Computed values

At the vdW-DF-C09 level, ordered Sb₂Se₀.₅Te₂.₅ (Cm, no. 8) shows a heat of formation of -0.1 eV atom⁻¹.
At the DFT (PBEsol) level, YGaAlN₃ (P3m1, no. 156) shows a heat of formation of -1.0 eV atom⁻¹.
According to DFT (r2SCAN), ordered Zr₀.₅Ti₀.₅S₂ (P4̄m2, no. 115) (remark: doubtful: it includes the strain energy of another functional's geometry) has a heat of formation of -1.3 eV atom⁻¹.
At the MACE-MPA-0 (machine-learned potential) level, TiCu (P3m1, no. 156) shows a heat of formation of 0.1 eV atom⁻¹. Measurements on TiCu (P4/nmm) find a formation enthalpy of -22.2 kJ/mol (powder, calorimetry).